DFT results

When epsilon-Ti2N (P42/mnm) (+1.2% biaxial strain in the (001) plane) is calculated with GFN1-xTB (tight binding), the volume is 12.5 Å³/atom. In experiments on unstrained Ti2N (P42/mnm), the volume is 12.37 Å³/atom (diffraction). When SnHgS$_{2}$ (P$\bar{4}$m2) is calculated with LDA, the volume is 28.1 Å³/atom. We ran r2SCAN+rVV10 on Zn2SSe (P-4m2) (-3% biaxial strain in the (001) plane) and found that its energy relative to the unstrained cell is 11.75 meV/atom and its mean in-plane stress, positive in tension is -2.992 GPa. When half-Heusler lithium zinc nitride is calculated with GGA-PBEsol (remark: doubtful), the static permittivity is 16.1.